In the lab, VO2 (P21/c) shows a thermal conductivity of 3.5 W/(m K) (polycrystal, 99% dense, 295 K, laser flash). Within r2SCAN+U, orthorhombic VO2 (space group Pnma, #62) (300 K) is found to have a lattice contribution to the thermal conductivity parallel to a of 8.3 W m⁻¹ K⁻¹, a κph ∥ b of 11 W m⁻¹ K⁻¹ and a κ_lat (c axis) of 8.4 W m⁻¹ K⁻¹.
Within DFT (r2SCAN), Cu2HgSnSe2S2 (space group Fmm2) (at 300 K) is found to have a lattice contribution to the thermal conductivity parallel to a of 1.6 W m⁻¹ K⁻¹, a κph ∥ b of 1.8 W m⁻¹ K⁻¹ and a κ_lat (c axis) of 1.2 W m⁻¹ K⁻¹.
RhBO3 (space group R-3c) (at 300 K) was studied in DFT (r2SCAN), where its lattice heat conductivity equals 63 W m⁻¹ K⁻¹, its isotopically pure lattice thermal conductivity equals 63 W m⁻¹ K⁻¹, its polycrystalline lattice thermal conductivity (100 nm grain size) equals 26 W m⁻¹ K⁻¹, its lattice thermal diffusivity αL equals 23 mm²/s, its volumetric specific heat at constant volume equals 2.72 MJ/(m³ K) and its heat-capacity-weighted anharmonic phonon linewidth as a percentage of frequency equals 0.56.
hexagonal Zn4InGaO7 (space group P63/mmc, #194) (300 K) was studied in DFT (r2SCAN), where its lattice heat conductivity equals 23 W m⁻¹ K⁻¹, its isotopically pure lattice thermal conductivity equals 25 W m⁻¹ K⁻¹, its polycrystalline lattice thermal conductivity (100 nm grain size) equals 12 W m⁻¹ K⁻¹, its lattice thermal diffusivity αL equals 8.4 mm²/s, its volumetric specific heat at constant volume equals 2.78 MJ/(m³ K) and its heat-capacity-weighted anharmonic phonon linewidth as a percentage of frequency equals 1.2.
Within r2SCAN+rVV10, orthorhombic BaAu2SiTe4 (space group I222, #23) (300 K) is found to have a lattice contribution to the thermal conductivity parallel to a of 0.79 W m⁻¹ K⁻¹, a κph ∥ b of 0.33 W m⁻¹ K⁻¹ and a κ_lat (c axis) of 0.59 W m⁻¹ K⁻¹.
Within DFT (r2SCAN), Al(IO3)3 (space group P63) (at 600 K) is found to have a lattice contribution to the thermal conductivity parallel to a of 1.4 W m⁻¹ K⁻¹, a κph ∥ b of 1.4 W m⁻¹ K⁻¹ and a κ_lat (c axis) of 1.3 W m⁻¹ K⁻¹.
YMnGeO5 (space group P-1) (at 600 K) was studied in r2SCAN+U, where its lattice heat conductivity equals 2.2 W m⁻¹ K⁻¹, its isotopically pure lattice thermal conductivity equals 2.2 W m⁻¹ K⁻¹, its polycrystalline lattice thermal conductivity (100 nm grain size) equals 2.0 W m⁻¹ K⁻¹, its lattice thermal diffusivity αL equals 0.67 mm²/s, its volumetric specific heat at constant volume equals 3.22 MJ/(m³ K) and its heat-capacity-weighted anharmonic phonon linewidth as a percentage of frequency equals 4.9.
Within r2SCAN+U, hexagonal LiMnBO3 (300 K) is found to have a lattice heat conductivity of 9.9 W m⁻¹ K⁻¹, an isotopically pure lattice thermal conductivity of 10 W m⁻¹ K⁻¹, a polycrystalline lattice thermal conductivity (100 nm grain size) of 6.8 W m⁻¹ K⁻¹, a lattice thermal diffusivity αL of 3.7 mm²/s, a volumetric specific heat at constant volume of 2.72 MJ/(m³ K) and a heat-capacity-weighted anharmonic phonon linewidth as a percentage of frequency of 2.2.